We ran DFT (PBEsol) on the (110) face of tetragonal AgInSn2 (P4/mmm, #123) (thickness t = 11.7 Å) and found that its work function is 4.18 eV. When the (100) face of tetragonal Y2RhAl4Ge2 (I4/mmm, #139) (thickness t = 6.2 Å) is calculated with SevenNet-0 (machine-learned potential), the surface energy is 1.03 J/m2. When LaPt4Zn6 (P-6m2) is calculated with HISS, the density of states within about 0.4 eV of the Fermi level is 0.296 states/eV per atom. We ran HSE06 hybrid DFT on a neutral copper-on-tin antisite (site 1 of 3) in tetragonal Ca2AgCu3Sn4 (P-4m2, #115) (pure-element reservoirs, 30-atom supercell) (remark: doubtful: it includes the strain energy of another functional's geometry) and found that its formation energy is 0.47 eV. We ran r2SCAN meta-GGA on a neutral oxygen vacancy (site 2 of 4) in orthorhombic K3Ta2NbO9 (Cmmm, #65) (periodic cell with 30 atoms) (remark: doubtful: the moment doesn't fit the electron count, so bands are partly filled on this k-mesh) and found that its net spin moment of the cell is 1.333 μB and its largest spin moment on one atom is 0.159 μB. When a neutral iridium vacancy (site 2 of 3) in tetragonal Y2Ir4GeSi3 (P-4m2, #115) (periodic cell with 30 atoms) is calculated with r2SCAN meta-GGA, the mean outward shift of the defect site's first shell of neighbours is -0.073 Å and the largest shift of a host atom is 0.106 Å. We ran HSE06 hybrid DFT on the (110) face of tetragonal Y5RuIr4 (P4/mmm, #123) (thickness t = 9.6 Å) (remark: doubtful: it includes the strain energy of another functional's geometry) and found that its surface energy is 1.59 J/m2. When palladium at the niobium position in hexagonal Nb3S4 (P63/m, #176) (1 in every 12 substituted) is calculated with r2SCAN meta-GGA, the density of states within about 0.4 eV of the Fermi level is 0.379 states/eV per atom. We ran r2SCAN meta-GGA on triclinic Zr4Cd2O (P-1, #2) and found that its volume is 19.4 Å³/atom. When orthorhombic TaV3Co2 (Fmm2, #42) is calculated with SOGGA11, the volume is 14.0 Å³/atom. We ran r2SCAN meta-GGA on indium at the platinum position in MoPt2-type WPt2 (In doping level: 10%) and found that its density of states within about 0.4 eV of the Fermi level is 0.527 states/eV per atom. We ran DFT-LDA on tin at the antimony position (next to 2 Se and 4 Te) in monoclinic Ge2Sb2SeTe4 (Cm, #8) (1 in every 8 substituted) (remark: doubtful: it includes the strain energy of another functional's geometry) and found that its substitution energy is -0.11 eV. When the (100) face of tetragonal TiCuSb (I4/mmm, #139) (thickness t = 11.6 Å) is calculated with PET-OMAD-S (machine-learned potential), the surface energy is 1.32 J/m2. When the (101) surface of TiNiGe2 (P4/nmm) (10.1 Å film) is calculated with HSE06 hybrid DFT, the density of states within about 0.2 eV of the Fermi level is 0.438 states/eV per atom. When CrCoB (Fmmm) is calculated with BEEF-vdW, the density of states within about 0.4 eV of the Fermi level is 0.924 states/eV per atom, the spin polarisation near the Fermi level is -7.41 % and the largest spin moment on one atom is 0.747 μB. When the (11-20) face of hexagonal KInO2 (P63/mmc, #194) (thickness t = 6.6 Å) is calculated with HSE06 hybrid DFT, the electron affinity is 1.73 eV. Experiment gives UNi5 (F-43m) a formation enthalpy of -237.2 kJ/mol, or -0.4098 eV/atom (295 K, solution calorimetry in liquid aluminium). When AuBe5-type UNi5 is calculated with DFT (PBEsol), the formation energy is -0.26 eV/atom. When the (11-20) face of rhombohedral MgCd4Se2Te3 (R3m, #160) (thickness t = 8.9 Å) is calculated with SCAN, the electron affinity is 3.98 eV. We ran HISS on the (11-20) surface of Li4SrAs2 (R-3m) (10.9 Å film) and found that its calculated smallest direct gap is 1.873 eV. We ran r2SCAN meta-GGA on M'-LuTaO4 (P2/c) and found that its bulk modulus is 149 GPa. We ran BEEF-vdW on titanium at the ytterbium position in cubic YbHg (Pm-3m, #221) (1 in every 16 substituted) (remark: 4f moments left out) and found that its density of states within about 0.4 eV of the Fermi level is 0.594 states/eV per atom, its net spin moment of the cell is 0.005 μB and its largest spin moment on one atom is 0.001 μB. We ran HSE06 hybrid DFT on a neutral Bi-on-Te antisite (site 1 of 2) in Y4BiTe3 (I4/mmm) (40-atom cell, from the pure elements) (remark: doubtful: it includes the strain energy of another functional's geometry) and found that its formation energy is 0.61 eV. We ran HISS on the (100) face of tetragonal CdHgS2 (P-4m2, #115) (thickness t = 14.5 Å) (remark: doubtful: it includes the strain energy of another functional's geometry) and found that its surface energy is 0.35 J/m2. We ran DFT (PBEsol) on tetragonal CuSn4 (P4/nbm, #125) (remark: without LO-TO splitting) and found that its highest zone-center phonon frequency is 147 cm-1.